DFT results

| compound | space group | system | method | remark | result | experimental value |
|---|---|---|---|---|---|---|
| SrO | P63/mmc | - | PET-OMAD-S (machine-learned potential) | without LO-TO splitting | highest zone-center phonon frequency 315 cm-1 | SrO (Fm-3m): highest zone-centre phonon 224.2 cm⁻¹ (TO mode) |
| rhombohedral ordered Ge0.1Si0.9 | R3m | - | LDA | doubtful: it includes the strain energy of another functional's geometry | formation energy 0.01 eV/atom | - |
| trigonal SrZrAu2Zn2 | P-3m1 | - | r²SCAN | - | phonon-limited resistivity at 300 K 39.8 μΩ cm | - |
| KC2N2Br | C2/m | - | r²SCAN | without LO-TO splitting | highest zone-center phonon frequency 2209 cm-1 | - |
| cubic AgPdAl2 | Fm-3m | - | SevenNet-l3i5 (machine-learned potential) | - | formation energy -0.44 eV/atom | - |
| monoclinic BaAl2O4 | C2 | - | MACE-MPA-0 (machine-learned potential) | - | formation energy -3.20 eV/atom | BaAl2O4 (hexagonal, P63): formation enthalpy -2324.2 kJ/mol, or -3.4412 eV/atom (298 K) |
| alpha-AgGaO2 | R-3m | +6.75% shear strain between [1-100] and [11-20] | GW (G0W0@PBEsol) | - | computed smallest direct gap 2.992 eV | unstrained AgGaO2 (β, cristobalite structure, Pna21): band gap 2.18 eV |
| rhombohedral Y2B | R-3m | constrained to the Y2C lattice | mBEEF | - | density of states within about 0.2 eV of the Fermi level 1.631 states/eV per atom; mean Fermi velocity 1.774 10⁵ m/s | - |
| monoclinic La2HfZrO7 | Cm | at a pressure of 15 GPa | r²SCAN | - | static dielectric constant 21.9 | - |
| trigonal Sn7Ge4Si | P3m1 | biaxially strained by +2.4% in the (0001) plane | r2SCAN+rVV10 | - | computed band gap 0.00 eV | - |
| Ta3CN2 | Ima2 | - | SCAN | doubtful: it includes the strain energy of another functional's geometry | formation energy -0.99 eV/atom | - |
| alpha-SnS | - | at a pressure of 3 GPa | PET-OMAD-S (machine-learned potential) | without LO-TO splitting | highest zone-center phonon frequency 283 cm-1 | - |
| chalcopyrite-type BeSiP2 | - | - | HSE06 | - | computed smallest direct gap 1.889 eV | - |
| cubic Ni4SnSiO8 | F-43m | - | PBEsol | - | largest spin moment on one atom 1.557 μB | - |
| tetragonal Y4ScAl5 | P4/mmm | - | HSE06 | - | density of states within about 0.2 eV of the Fermi level 0.308 states/eV per atom | - |
| tetragonal YSbV2O8 | I-4m2 | - | LDA | - | lowest optical phonon at the zone centre (negative if imaginary) 60.11 cm⁻¹ | - |